Relaxed structures from a DFT study of Ge on La's site in LaAlO3 (R-3c)

They can include metastable forms and reference structures, such as a clean host or a free molecule. Learned potentials proposed many of the starting structures, and made any amorphous part.

A periodic cell (16 Al, 1 Ge, 15 La and 48 O atoms, charge +1), relaxed in r2SCAN with forces of up to 0.14 eV/Å left:
80
Lattice="-5.3688 3.0997 8.7405 -5.3688 -3.0997 -8.7405 0 -6.1993 8.7405" pbc="T T T"
Ge -4.999 -3.824 -5.541
O -5.297 -4.292 -3.78
O -6.713 -2.119 -3.164
O -3.978 -2.07 -3.06
Al -5.367 -2.982 -2.221
O -6.7 -4.008 -1.3
O -4.062 -3.941 -1.167
La -8.014 -1.527 -1.124
La -2.713 -1.486 -1.099
La -5.328 -6.198 -0.993
O -5.426 -1.622 -0.874
Al -8.009 -4.645 0.001
O -9.159 -0.745 0.902
O -5.135 -7.619 1.017
O -6.618 -5.397 1.027
O -7.827 -3.043 1.009
O -2.515 -2.928 0.974
La -5.319 -3.123 1.087
O -3.747 -0.616 1.053
O -3.958 -5.232 1.215
O -6.546 -0.626 1.351
O -0.826 -0.633 1.801
Al -7.965 -1.558 2.084
Al -5.351 -6.2 2.231
Al -2.655 -1.537 2.308
O -9.592 -2.384 2.993
O -4.153 -2.357 3.106
O -6.799 -6.933 3.186
La -8.022 -4.655 3.297
La -2.713 -4.663 3.3
O -5.533 -4.605 3.328
O -8.659 -0.039 3.317
La -5.275 0.036 3.336
O -4.039 -6.768 3.411
O -1.509 -2.515 3.419
O -6.885 -2.241 3.424
O -2.819 -0.074 3.48
Al -8.006 -7.731 4.388
Al -2.765 -7.678 4.407
Al -0.069 -3.198 4.391
Al -5.369 -3.061 4.381
La -5.408 -6.175 5.423
O -2.44 -6.103 5.45
O -8.022 -6.047 5.367
O -3.913 -3.819 5.382
O -9.314 -3.648 5.398
O -5.228 -1.485 5.416
O -6.72 0.718 5.365
La -7.995 -1.524 5.536
La -2.675 -1.529 5.485
O -6.623 -3.769 5.629
O -4.023 0.924 5.635
O -1.199 -3.739 5.746
Al -8.054 -4.608 6.569
Al -2.668 -4.628 6.609
Al -5.368 0.009 6.573
O -9.503 -5.45 7.47
O -4.121 -5.491 7.469
O -6.718 -0.876 7.553
O -6.795 -5.482 7.728
La -5.337 -3.129 7.658
O -4.045 -0.763 7.72
O -8.12 -3.151 7.766
O -2.821 -3.15 7.765
O -5.555 1.516 7.809
O -1.451 -5.489 7.934
Al -8.03 -1.529 8.743
Al -5.324 -6.161 8.769
Al -10.632 -6.146 8.81
O -5.227 -4.543 9.733
La -5.386 -0.095 9.73
La -8.032 -4.624 9.843
O -6.645 -2.265 9.834
La -2.633 -4.581 9.925
O -3.948 -2.193 10.005
Al -5.361 -3.113 10.953
O -6.797 -4.064 11.883
O -4.084 -3.928 12.075
O -5.468 -1.676 12.187
La -5.345 -3.137 14.227

A periodic cell (40 Al, 1 Ge, 39 La and 120 O atoms, charge +1), relaxed in r2SCAN:
200
Lattice="-2.6844 -4.6495 13.1107 8.0532 7.7492 8.7405 -13.4219 1.5498 4.3702" pbc="T T T"
La -5.365 0.025 3.315
O -2.877 -0.095 3.449
O 1.337 2.497 3.365
Al -2.662 1.54 4.384
Al -13.338 1.579 4.412
Al -8.058 1.563 4.388
O -6.654 0.811 5.413
La -0.057 3.087 5.408
O -2.641 3.214 5.358
O 2.876 3.178 5.395
La -2.712 -1.524 5.472
La -5.35 3.095 5.46
O -4.002 0.889 5.631
O -1.371 0.938 5.572
O -9.313 0.923 5.69
O 1.376 1.002 5.679
Al -0.027 0.092 6.516
Al -5.381 0.002 6.567
Al -2.701 4.653 6.566
Al 2.671 4.657 6.56
O -1.372 -0.944 7.431
O -6.811 -0.858 7.504
O -9.475 3.657 7.5
O -4.094 3.778 7.528
O 1.274 3.769 7.498
Ge -13.088 0.811 7.56
La -2.694 1.563 7.645
La 5.318 6.2 7.614
O -4.107 -0.826 7.727
O -11.369 1.487 7.671
La -7.984 1.564 7.667
O -1.413 3.825 7.687
O -6.777 3.864 7.705
O 3.963 3.873 7.722
O -9.57 -0.706 7.774
O -0.107 1.446 7.833
O -5.5 1.482 7.761
O 2.573 6.135 7.774
Al -2.683 -1.566 8.746
Al -5.375 3.106 8.75
Al -0.013 3.105 8.742
Al -8.071 -1.537 8.751
Al -10.835 3.151 8.76
O -13.372 0.325 9.324
O -2.551 0.067 9.712
O -9.429 2.234 9.695
O 0.112 4.737 9.72
O -1.271 -2.286 9.769
O -7.917 0.043 9.771
La -5.365 -0.026 9.846
La -0.013 -0.005 9.838
O -4.004 2.343 9.807
O 1.392 2.397 9.817
La -8.07 4.646 9.826
La -2.694 4.632 9.829
La 2.656 4.65 9.833
O -5.243 4.71 9.755
O -1.252 7.033 9.764
O 4.265 7.076 9.766
La -10.704 0.008 9.9
O -3.949 -2.252 10.045
O -6.705 2.438 9.957
O -1.31 2.458 9.983
O -3.981 7.086 10.008
O 1.465 7.059 10.018
O 7.194 7.107 10.535
Al -8.073 1.54 10.921
Al -2.691 1.55 10.922
Al 2.662 1.547 10.926
Al -5.387 6.193 10.926
Al 0.002 6.195 10.929
Al -5.38 -3.111 10.969
Al 5.364 6.18 11.037
O 3.9 5.328 11.84
O -12.163 0.661 11.926
O -9.446 0.659 11.894
O -4.08 0.653 11.875
O 1.28 0.663 11.883
O -6.771 5.295 11.878
O -1.423 5.322 11.851
La -8.042 -1.559 12.042
La -10.77 3.141 12.028
La -5.373 3.063 12
La -0.009 3.09 12.022
La -2.661 7.741 11.979
La -13.421 -1.576 12.099
O -10.843 -1.629 12.126
O -5.521 -1.617 12.116
O -0.134 -1.617 12.114
La -2.677 -1.535 12.051
O -6.768 0.771 12.077
O -1.393 0.76 12.053
O -8.235 3.041 12.068
O -2.84 3.032 12.111
O 2.572 3.013 12.141
O -4.096 5.41 12.086
O 1.242 5.364 12.093
O -0.14 7.68 12.131
O -5.587 7.687 12.189
Al -10.749 -0.005 13.105
Al -5.374 -0.006 13.118
Al -0.008 0.004 13.116
Al -8.075 4.649 13.097
Al -2.678 4.633 13.104
Al 2.676 4.644 13.118
O -3.831 8.51 13.995
O -7.941 -3.027 14.107
O -2.488 -2.985 14.076
O -3.98 -0.761 14.149
O -10.678 1.634 14.062
O -5.244 1.611 14.109
O 0.141 1.611 14.131
O -6.675 3.884 14.14
O -1.281 3.872 14.125
La -5.416 6.088 14.088
O -2.498 6.222 14.137
O -7.871 6.337 14.096
O 2.786 6.266 14.12
La -10.72 -3.107 14.208
O -9.347 -0.722 14.173
La -8.073 1.538 14.193
La -2.697 1.525 14.208
La 2.667 1.537 14.21
O 4.105 3.934 14.151
La 0.035 6.173 14.188
La -5.336 -3.063 14.293
O -12.036 -0.67 14.332
O -1.313 -0.625 14.326
O -9.346 3.991 14.344
O -6.668 -0.672 14.35
O -3.982 3.981 14.352
O 1.404 3.98 14.367
Al -2.635 7.719 15.186
Al -2.683 -1.572 15.323
Al -13.434 -1.548 15.308
Al -8.063 -1.55 15.308
Al -5.384 3.074 15.301
Al -0.006 3.107 15.295
O -4.244 6.902 16.099
O -14.866 -2.421 16.198
O -9.472 -2.431 16.24
O -6.792 2.209 16.237
O -4.121 -2.338 16.281
O -1.415 2.261 16.257
O -6.789 -2.377 16.44
La -10.743 -0.008 16.4
La -5.371 -0.005 16.398
La -0.039 0.015 16.393
O -9.47 2.264 16.409
O -4.101 2.306 16.444
La -8.104 4.612 16.39
La -2.683 4.612 16.383
O -0.187 4.638 16.45
La 2.68 4.641 16.41
O -12.161 -2.36 16.459
O -8.179 -0.081 16.51
O -2.836 -0.012 16.462
O 1.27 2.353 16.479
O -5.498 4.537 16.509
O 5.212 4.56 16.524
O -6.904 6.771 16.517
Al -8.07 1.548 17.483
Al 2.664 1.549 17.488
Al -2.707 1.562 17.483
Al -5.461 6.089 17.48
O -10.591 -1.467 18.473
O -12.047 0.78 18.535
O -1.298 0.832 18.535
O -7.944 3.196 18.463
O -2.604 3.206 18.467
O 2.842 3.151 18.533
O 1.413 5.433 18.493
O -3.972 5.598 18.49
La -13.447 -1.52 18.581
O -6.678 0.848 18.559
La -5.394 3.056 18.584
La -0.025 3.111 18.57
O -9.365 0.912 18.725
O -3.99 0.898 18.726
O 1.376 0.902 18.72
O -1.283 5.523 18.732
O -6.61 5.564 18.813
Al -10.756 -0.011 19.666
Al -8.066 4.656 19.681
Al -2.698 4.663 19.671
O -9.482 3.759 20.611
O -4.129 3.804 20.582
O 1.234 3.785 20.584
La -8.069 1.545 20.766
La -2.686 1.547 20.76
O -6.808 3.82 20.835
O -1.438 3.814 20.827
O -10.92 1.469 20.862
O -5.492 1.481 20.878
O 3.899 3.784 21.003
Al -5.377 3.097 21.852
Al 0.021 3.113 21.862
O -9.351 2.328 22.889
La -8.072 4.636 22.948
O -5.245 4.709 22.86

A periodic cell (40 Al, 40 La and 120 O atoms), relaxed in r2SCAN:
200
Lattice="-2.6844 -4.6495 13.1107 8.0532 7.7492 8.7405 -13.4219 1.5498 4.3702" pbc="T T T"
Al 0.002 0.001 0.001
O -1.355 2.188 3.163
La -5.368 0.002 3.282
O -2.85 -0.048 3.349
La -0.001 0.001 3.282
O 1.327 2.371 3.329
Al -8.051 1.551 4.372
Al -2.684 1.553 4.37
O -6.695 0.744 5.423
O -1.327 0.74 5.42
O 2.858 3.148 5.398
O -2.521 3.154 5.39
La -2.683 -1.549 5.463
La -5.369 3.102 5.46
La 0 3.103 5.458
O -9.379 0.916 5.58
O -4.011 0.916 5.578
O 1.358 0.917 5.579
Al -10.736 0.002 6.556
Al -5.367 0.002 6.556
Al 0.002 0.002 6.556
Al 2.685 4.651 6.556
O -6.724 -0.911 7.534
O -1.355 -0.912 7.533
O -9.412 3.739 7.529
O -4.048 3.743 7.527
O 1.319 3.742 7.525
La -2.687 1.554 7.648
O -9.41 -0.731 7.699
O -4.04 -0.74 7.69
O -10.908 1.504 7.716
O -5.529 1.498 7.723
O -0.163 1.499 7.722
La -8.05 1.55 7.651
O -6.731 3.909 7.696
O -1.366 3.905 7.697
O 4.001 3.915 7.707
O 2.514 6.154 7.714
La 5.371 6.2 7.654
Al -8.051 -1.55 8.742
Al -2.683 -1.548 8.742
Al -10.736 3.101 8.74
Al -5.368 3.101 8.74
Al -0.001 3.102 8.74
O -1.327 -2.355 9.794
La -10.735 0.003 9.832
O -7.881 0.048 9.767
La -5.365 0.002 9.833
La 0 0.002 9.831
O -13.255 0.052 9.762
O -2.522 0.056 9.759
O -9.377 2.282 9.782
O -4.006 2.293 9.786
O 1.368 2.297 9.782
La -2.682 4.648 9.83
La -8.049 4.651 9.831
O -5.203 4.701 9.763
O 0.163 4.704 9.759
La 2.686 4.651 9.831
O -1.316 6.949 9.784
O 4.049 6.939 9.781
O -4.012 -2.183 9.949
O -6.694 2.464 9.95
O -1.32 2.461 9.954
O 1.365 7.11 9.955
O 6.73 7.112 9.952
Al -5.368 -3.098 10.926
Al -8.052 1.552 10.926
Al -2.683 1.552 10.926
Al 2.685 1.551 10.926
Al -5.369 6.201 10.926
Al 0 6.201 10.926
Al 5.369 6.201 10.927
O -9.408 0.637 11.904
O -4.043 0.641 11.901
O 1.32 0.643 11.897
O -6.737 5.295 11.895
O -1.368 5.293 11.894
O 4.004 5.292 11.897
La -13.423 -1.547 12.022
La -8.058 -1.549 12.02
La -2.683 -1.548 12.021
La -10.741 3.103 12.017
La -5.373 3.105 12.019
La 0 3.101 12.019
La -2.681 7.75 12.022
O -4.043 -3.83 12.07
O -10.904 -1.598 12.089
O -5.541 -1.596 12.086
O -0.161 -1.601 12.094
O -12.094 0.814 12.063
O -6.726 0.822 12.069
O -1.362 0.81 12.067
O 2.523 3.05 12.092
O -8.223 3.056 12.084
O -2.851 3.051 12.09
O -4.052 5.46 12.074
O 1.318 5.452 12.068
O -5.537 7.702 12.087
O -0.16 7.697 12.095
Al -10.738 0.002 13.111
Al -5.369 0.002 13.11
Al 0.001 0.002 13.111
Al -8.054 4.652 13.111
Al -2.684 4.651 13.112
Al 2.685 4.651 13.112
O -2.512 -3.051 14.137
O -7.885 -3.048 14.132
O -10.573 1.603 14.132
O -5.195 1.599 14.137
O 0.167 1.602 14.133
O -6.685 3.837 14.145
O -1.315 3.842 14.146
O -7.882 6.249 14.138
O -2.514 6.251 14.134
O 2.846 6.256 14.128
La -10.737 -3.098 14.204
La -5.365 -3.097 14.204
O -9.381 -0.812 14.16
O -4.01 -0.817 14.152
La -8.054 1.554 14.198
La -2.681 1.552 14.2
La 2.687 1.551 14.2
O 4.053 3.85 14.155
La -5.363 6.199 14.203
La 0.007 6.196 14.205
O -4.008 8.484 14.153
O -12.065 -0.634 14.319
O -6.697 -0.635 14.317
O -1.324 -0.637 14.321
O -9.37 4.008 14.327
O -4.002 4.007 14.327
O 1.368 4.007 14.327
Al -13.421 -1.548 15.296
Al -8.052 -1.549 15.296
Al -2.684 -1.548 15.296
Al -5.369 3.101 15.296
Al 0 3.101 15.296
O -14.778 -2.46 16.274
O -9.407 -2.463 16.274
O -6.736 2.194 16.265
O -1.367 2.196 16.265
O -4.044 6.839 16.271
O -12.093 -2.29 16.43
O -6.725 -2.285 16.433
La -10.74 0.004 16.389
La -5.374 0.005 16.387
La -0.001 0.005 16.39
O -9.42 2.355 16.439
O -4.053 2.365 16.448
O 1.317 2.361 16.445
La -8.058 4.654 16.391
La -2.685 4.651 16.391
La 2.687 4.651 16.392
O -6.732 7.013 16.442
O -8.217 -0.051 16.462
O -2.856 -0.045 16.455
O -5.541 4.603 16.456
O -0.168 4.603 16.456
O 5.208 4.597 16.466
Al -8.054 1.552 17.48
Al -2.684 1.553 17.481
Al 2.686 1.551 17.482
Al -5.369 6.201 17.482
O -10.574 -1.495 18.5
O -12.058 0.745 18.527
O -6.686 0.748 18.523
O -1.316 0.738 18.515
O -2.513 3.149 18.507
O -7.891 3.154 18.5
O 2.855 3.15 18.505
O -4.005 5.388 18.522
O 1.359 5.383 18.525
La -13.417 -1.549 18.573
La -5.369 3.102 18.571
La 0.004 3.1 18.572
O -9.373 0.911 18.695
O -4.001 0.907 18.696
O 1.368 0.91 18.699
O -6.687 5.56 18.698
O -1.325 5.563 18.691
Al -10.736 0.002 19.666
Al -5.368 0.002 19.666
Al -8.053 4.651 19.667
Al -2.684 4.652 19.667
O -9.421 3.745 20.635
O -4.047 3.743 20.639
O 1.326 3.739 20.642
O -10.903 1.501 20.831
O -5.531 1.499 20.834
La -8.054 1.553 20.761
La -2.689 1.553 20.761
O -6.736 3.903 20.81
O -1.362 3.915 20.811
Al -5.368 3.101 21.852
Al 0 3.101 21.851
O -9.368 2.293 22.888
La -8.047 4.649 22.948
O -5.208 4.706 22.868
O -6.685 2.457 23.068

A periodic cell (16 Al, 1 Ge, 15 La and 48 O atoms, charge -1), relaxed in r2SCAN with forces of up to 0.22 eV/Å left:
80
Lattice="-5.3688 3.0997 8.7405 -5.3688 -3.0997 -8.7405 0 -6.1993 8.7405" pbc="T T T"
Ge -5.013 -3.528 -5.274
Al -7.993 -1.586 -4.402
O -5.125 -4.545 -3.481
O -6.755 -2.367 -3.236
O -4.013 -2.135 -3.159
Al -5.35 -3.091 -2.215
O -6.656 -4.09 -1.236
La -5.35 -6.244 -1.08
O -3.986 -3.847 -1.115
La -8.046 -1.571 -1.131
La -2.663 -1.547 -1.096
O -5.545 -1.632 -1.01
Al -10.722 -0.027 0.018
Al -5.345 -0.023 -0.011
O -5.196 -7.694 0.968
O -6.701 -5.52 1.016
O -7.82 -3.092 1.028
O -2.524 -3.115 1.025
O -9.343 -0.899 0.962
O -4.033 -0.884 1.045
O -1.394 -0.731 1.03
O -4.029 -5.312 1.137
La -5.325 -3.135 1.078
O -6.71 -0.607 1.214
Al -8.025 -1.581 2.143
Al -5.354 -6.259 2.185
Al -2.632 -1.557 2.17
O -9.444 -2.424 3.132
O -6.757 -6.978 3.193
O -4.008 -2.467 3.177
O -3.95 -6.822 3.303
La -8.018 -4.705 3.25
O -5.522 -4.666 3.274
La -2.682 -4.668 3.254
O -1.358 -2.362 3.292
O -6.713 -2.252 3.333
La -5.319 -0.025 3.256
O -2.874 -0.047 3.292
O -8.338 -0.098 3.359
Al -5.341 -3.125 4.356
Al -8.063 1.538 4.358
La -5.359 -6.264 5.389
O -7.898 -6.174 5.415
O -2.421 -6.177 5.389
O -4.001 -3.989 5.386
O -9.373 -3.925 5.39
O -5.165 -1.556 5.418
La -2.632 -1.538 5.41
O -6.719 0.635 5.387
O -6.684 -3.771 5.541
La -7.971 -1.601 5.483
O -4.03 0.875 5.501
O -1.311 -3.705 5.571
Al -8.03 -4.671 6.544
Al -2.663 -4.674 6.538
Al -5.338 -0.029 6.533
O -9.378 -5.567 7.538
O -4.005 -5.622 7.513
O -6.663 -0.946 7.56
O -5.514 1.5 7.633
O -6.686 -5.383 7.685
O -1.308 -5.363 7.663
O -8.194 -3.157 7.672
La -5.324 -3.156 7.653
O -2.863 -3.174 7.691
O -3.978 -0.706 7.672
Al -8.031 -1.587 8.724
Al -2.662 -1.582 8.714
La -8.095 -4.682 9.828
O -5.124 -4.634 9.752
O -6.709 -2.443 9.787
La -5.375 0.005 9.794
La -2.583 -4.724 9.871
O -4.023 -2.17 9.918
Al -5.346 -3.141 10.902
O -6.692 -4.114 11.886
O -4.013 -3.831 12.049
O -5.53 -1.644 12.071
Al -5.373 -0.063 13.082
La -5.324 -3.142 14.198

A periodic cell (40 Al, 1 Ge, 39 La and 120 O atoms, charge -1), relaxed in r2SCAN:
200
Lattice="-2.6844 -4.6495 13.1107 8.0532 7.7492 8.7405 -13.4219 1.5498 4.3702" pbc="T T T"
Al -0.004 0.011 0.029
La -5.359 0.018 3.272
O -2.893 0.007 3.283
O 1.443 2.52 3.28
Al -8.057 1.569 4.38
Al -2.648 1.55 4.356
La -2.658 -1.493 5.419
La -5.342 3.109 5.449
La -0.025 3.071 5.402
O 2.88 3.127 5.44
O -6.778 0.653 5.451
O -4.101 0.925 5.472
O -9.448 0.961 5.54
O 1.293 0.983 5.54
O -2.558 3.133 5.464
O -1.456 0.72 5.55
Al -10.728 0.007 6.531
Al -5.36 0.012 6.548
Al -0.002 0.042 6.545
Al 2.681 4.657 6.549
O -1.25 -0.957 7.586
O -6.648 -0.896 7.625
La -8.025 1.561 7.647
La -2.682 1.572 7.634
O -9.336 3.681 7.608
O 1.417 3.729 7.627
O -3.961 3.759 7.643
O -1.27 4.012 7.647
O 4.095 4.011 7.645
O -9.357 -0.633 7.684
O -3.951 -0.631 7.651
O -11.01 1.505 7.724
O -0.161 1.532 7.707
O -5.53 1.559 7.654
O -6.649 4.018 7.664
La 5.373 6.219 7.656
Ge -13.052 1.175 7.877
Al -8.045 -1.54 8.741
Al -2.675 -1.54 8.724
Al -10.761 3.119 8.747
Al -5.366 3.116 8.743
Al 0.004 3.113 8.738
O -13.212 0.112 9.693
O 6.599 7.067 9.75
O -1.396 -2.439 9.807
O -4.088 -2.158 9.849
O -7.882 0.015 9.825
La -5.355 0.012 9.833
O -2.493 0.03 9.793
La 0.006 0.011 9.833
O -9.462 2.196 9.817
O -4.098 2.209 9.828
O 1.27 2.211 9.842
O -6.778 2.478 9.849
La -8.054 4.662 9.833
O -5.201 4.668 9.83
La -2.683 4.666 9.835
O 0.175 4.676 9.815
La 2.701 4.671 9.835
O -1.405 6.858 9.816
O 3.95 6.854 9.824
La -10.672 -0.007 9.883
O -1.414 2.504 9.859
O 1.271 7.14 9.861
Al -5.363 -3.089 10.927
Al -8.044 1.562 10.928
Al -2.68 1.565 10.918
Al 2.685 1.56 10.926
Al -5.367 6.211 10.922
Al -0.002 6.213 10.927
Al 5.398 6.227 10.93
O -3.959 -3.742 12.003
La -13.415 -1.556 12.044
O -10.893 -1.556 12.037
La -8.023 -1.556 12.042
O -5.533 -1.543 12.022
La -2.69 -1.548 12.024
O -0.17 -1.546 12.026
O -9.32 0.635 11.999
O -3.954 0.64 11.98
O 1.417 0.636 12.005
O -12.012 0.883 12.003
O -6.636 0.917 12.023
O -1.265 0.922 12.016
La -10.743 3.116 12.019
O -8.22 3.101 12.027
La -5.366 3.116 12.025
O -2.86 3.104 12.032
La 0.001 3.112 12.014
O 2.52 3.102 12.033
O -6.641 5.295 12.002
O -1.275 5.286 11.996
O 4.074 5.301 11.989
O -3.954 5.572 12.028
O 1.4 5.567 12.033
O -5.523 7.754 12.002
La -2.702 7.771 12.009
O -0.192 7.752 12.045
Al -10.732 0.007 13.117
Al -5.363 0.01 13.108
Al 0.002 0.006 13.11
Al -8.058 4.66 13.107
Al -2.687 4.661 13.113
Al 2.69 4.666 13.109
O -2.539 -3.025 14.108
O -4.033 8.398 14.112
La -10.727 -3.09 14.21
O -7.871 -3.076 14.185
O -9.456 -0.892 14.195
O -4.085 -0.863 14.181
O -12.138 -0.626 14.229
O -6.778 -0.606 14.225
O -1.406 -0.616 14.213
La -2.683 1.538 14.204
O -10.578 1.569 14.183
La -8.049 1.562 14.211
O -5.196 1.582 14.177
O 0.172 1.568 14.192
La 2.69 1.566 14.201
O -1.413 3.749 14.195
O -6.783 3.761 14.201
O 3.971 3.757 14.186
O -9.469 4.024 14.217
O 1.277 4.032 14.217
O -4.101 4.054 14.226
O -7.915 6.204 14.186
O -2.492 6.211 14.208
La 0.016 6.209 14.194
O 2.857 6.215 14.196
La -5.396 6.258 14.199
La -5.284 -3.129 14.266
Al -2.688 -1.576 15.307
Al -13.423 -1.536 15.301
Al -8.047 -1.543 15.294
Al -5.365 3.112 15.293
Al 0.006 3.115 15.292
O -14.707 -2.451 16.343
O -4.033 6.909 16.323
O -9.344 -2.463 16.353
O -4.034 -2.312 16.376
O -12.025 -2.189 16.412
O -6.67 -2.19 16.408
La -10.741 0.002 16.401
O -8.228 0.002 16.405
La -5.351 -0.021 16.38
O -2.824 0.031 16.379
La -0.014 0.018 16.384
O -6.637 2.187 16.362
O -1.263 2.216 16.381
O -9.325 2.463 16.39
O -3.944 2.47 16.385
O 1.42 2.476 16.387
O -5.518 4.632 16.422
La -2.676 4.646 16.376
O 5.187 4.641 16.41
La -8.056 4.68 16.375
O -0.168 4.667 16.387
La 2.698 4.666 16.381
O -6.704 7.006 16.395
Al -8.048 1.568 17.477
Al -2.679 1.561 17.477
Al 2.681 1.559 17.475
Al -5.388 6.185 17.47
O -7.867 3.14 18.548
O 2.859 3.122 18.547
O -4.067 5.356 18.549
La -13.487 -1.54 18.59
O -10.535 -1.521 18.553
O -12.152 0.642 18.565
O -6.787 0.675 18.575
O -1.419 0.655 18.57
O -4.1 0.934 18.578
O 1.265 0.944 18.585
O -9.466 0.953 18.6
La -5.363 3.103 18.565
O -2.524 3.125 18.558
La 0.008 3.115 18.574
O 1.287 5.306 18.554
O -6.741 5.614 18.641
O -1.388 5.567 18.603
Al -10.744 0.001 19.662
Al -5.369 0.016 19.663
Al -8.046 4.67 19.667
Al -2.676 4.659 19.668
O -9.328 3.724 20.723
O -3.964 3.748 20.723
O 1.403 3.741 20.723
O -10.926 1.537 20.775
La -2.68 1.549 20.752
O -0.174 1.549 20.773
La -8.052 1.558 20.753
O -5.527 1.556 20.763
O -6.644 4.011 20.77
O -1.275 4.006 20.772
Al -5.365 3.108 21.844
Al 0.009 3.114 21.855
O -9.466 2.2 22.926
O -5.191 4.671 22.925
O -6.772 2.474 22.953
La -8.056 4.662 22.957

A periodic cell (40 Al, 1 Ge, 39 La and 120 O atoms, charge -1), relaxed in r2SCAN:
200
Lattice="-2.6844 -4.6495 13.1107 8.0532 7.7492 8.7405 -13.4219 1.5498 4.3702" pbc="T T T"
Al -0.011 0.002 0.027
La -5.368 0.009 3.268
O -2.897 0 3.279
O 1.441 2.509 3.266
Al -2.658 1.543 4.352
Al -8.066 1.562 4.375
La -2.668 -1.508 5.409
La -5.351 3.101 5.444
La -0.037 3.073 5.4
O 2.858 3.11 5.442
O -6.794 0.645 5.456
O -1.472 0.703 5.549
O -4.117 0.92 5.46
O -9.467 0.96 5.53
O 1.252 0.954 5.482
O -2.568 3.123 5.461
Al -5.367 0.003 6.544
Al -0.015 0.029 6.548
Al 2.672 4.648 6.546
O -1.25 -0.967 7.591
O -6.645 -0.905 7.63
O -3.95 -0.637 7.638
La -8.031 1.55 7.64
O -5.533 1.553 7.649
La -2.694 1.565 7.63
O -9.336 3.673 7.611
O 1.413 3.721 7.629
O -3.964 3.75 7.644
O -1.273 4.004 7.637
O 4.092 4.002 7.632
O -9.351 -0.633 7.671
O -11.024 1.495 7.721
O -0.159 1.527 7.691
O -6.65 4.013 7.652
La 5.366 6.21 7.651
Ge -13.053 1.274 7.946
Al -8.052 -1.548 8.736
Al -2.684 -1.55 8.72
Al -10.761 3.116 8.74
Al -5.376 3.109 8.739
Al -0.003 3.105 8.733
O -13.22 0.106 9.685
O 6.584 7.063 9.74
O -1.414 -2.45 9.811
O -4.104 -2.165 9.837
O -7.895 0.006 9.823
La -5.365 0.004 9.83
O -2.506 0.021 9.788
La -0.004 0.003 9.829
O -9.485 2.185 9.824
O -4.112 2.2 9.829
O 1.256 2.199 9.841
O -6.795 2.472 9.837
O -1.427 2.493 9.844
La -8.06 4.657 9.83
O -5.213 4.66 9.826
La -2.691 4.657 9.832
O 0.163 4.667 9.81
La 2.694 4.664 9.831
O -1.419 6.847 9.819
O 3.936 6.847 9.828
O 1.257 7.133 9.849
La -10.678 -0.027 9.875
Al -5.372 -3.099 10.923
Al -8.053 1.554 10.924
Al -2.689 1.556 10.914
Al 2.676 1.552 10.921
Al -5.376 6.204 10.92
Al -0.011 6.205 10.923
Al 5.392 6.219 10.927
O -3.96 -3.747 11.993
O -10.895 -1.563 12.033
La -8.029 -1.566 12.039
O -5.538 -1.552 12.019
La -2.699 -1.558 12.02
O -0.173 -1.553 12.018
O -9.32 0.624 12.003
O -3.956 0.631 11.983
O 1.413 0.628 12.005
O -12.008 0.883 11.985
O -6.637 0.911 12.012
O -1.267 0.915 12.005
La -10.748 3.11 12.018
O -8.225 3.093 12.022
La -5.372 3.112 12.021
O -2.864 3.096 12.027
La -0.007 3.105 12.008
O 2.516 3.096 12.025
O -6.646 5.286 12.001
O -1.277 5.274 11.995
O 4.071 5.293 11.99
O -3.956 5.564 12.016
O 1.397 5.561 12.022
O -5.53 7.748 11.996
O -0.198 7.744 12.042
La -2.711 7.761 12.01
Al -10.739 -0.001 13.11
Al -5.37 0.002 13.103
Al -0.007 -0.002 13.104
Al -8.064 4.654 13.103
Al -2.695 4.655 13.108
Al 2.682 4.659 13.104
O -2.552 -3.033 14.106
O -4.047 8.383 14.11
La -10.736 -3.099 14.207
O -7.884 -3.083 14.182
O -9.471 -0.9 14.199
O -4.099 -0.872 14.185
O -12.155 -0.629 14.214
O -6.792 -0.612 14.213
O -1.42 -0.621 14.202
La -2.691 1.532 14.198
O -10.589 1.561 14.177
La -8.055 1.555 14.207
O -5.206 1.575 14.171
O 0.162 1.559 14.189
La 2.682 1.558 14.195
O -1.426 3.739 14.195
O 3.958 3.75 14.187
O -6.797 3.752 14.202
O -9.484 4.015 14.203
O -4.113 4.048 14.218
O 1.264 4.024 14.206
O -7.931 6.198 14.179
O -2.494 6.205 14.196
La 0.004 6.202 14.191
O 2.845 6.207 14.193
La -5.403 6.26 14.209
La -5.291 -3.137 14.264
Al -2.695 -1.581 15.301
Al -13.431 -1.544 15.294
Al -8.054 -1.55 15.291
Al -5.373 3.105 15.289
Al -0.003 3.108 15.288
Al -2.694 7.744 15.271
O -14.708 -2.459 16.347
O -4.007 6.855 16.325
O -9.345 -2.472 16.356
O -4.031 -2.323 16.381
O -12.025 -2.193 16.399
O -6.669 -2.195 16.396
La -10.746 -0.003 16.395
O -8.232 -0.005 16.4
La -5.36 -0.026 16.374
O -2.827 0.021 16.377
La -0.021 0.011 16.378
O -6.641 2.175 16.361
O -1.264 2.205 16.383
O -9.327 2.457 16.378
O -3.947 2.459 16.374
O 1.416 2.468 16.378
O -5.526 4.616 16.425
La -2.691 4.642 16.372
O 5.183 4.633 16.405
La -8.059 4.674 16.372
O -0.172 4.66 16.382
La 2.69 4.658 16.377
O -6.71 6.989 16.38
Al -8.056 1.561 17.471
Al -2.688 1.554 17.473
Al 2.673 1.551 17.471
Al -5.389 6.186 17.456
O -10.547 -1.528 18.547
O -7.877 3.133 18.542
O 2.845 3.112 18.544
La -13.495 -1.549 18.579
O -12.166 0.632 18.566
O -1.432 0.645 18.572
O -6.799 0.666 18.576
O -9.478 0.947 18.589
O -4.112 0.924 18.568
O 1.25 0.931 18.572
La -5.372 3.099 18.56
O -2.537 3.115 18.555
La -0.002 3.104 18.571
O -4.087 5.345 18.563
O 1.27 5.295 18.559
O -6.755 5.611 18.629
O -1.404 5.558 18.59
Al -10.751 -0.006 19.656
Al -5.378 0.008 19.66
Al -2.684 4.648 19.665
Al -8.054 4.662 19.662
La -8.061 1.553 20.749
O -9.332 3.717 20.725
O -3.964 3.737 20.73
O 1.403 3.732 20.729
O -10.93 1.53 20.769
O -5.531 1.547 20.76
La -2.688 1.541 20.75
O -0.176 1.542 20.768
O -6.645 4.003 20.759
O -1.276 4 20.76
La -5.371 6.179 20.778
Al -5.373 3.099 21.841
Al 0.002 3.106 21.851
O -9.479 2.19 22.926
O -6.786 2.466 22.942
O -5.204 4.663 22.921
La -8.067 4.651 22.955
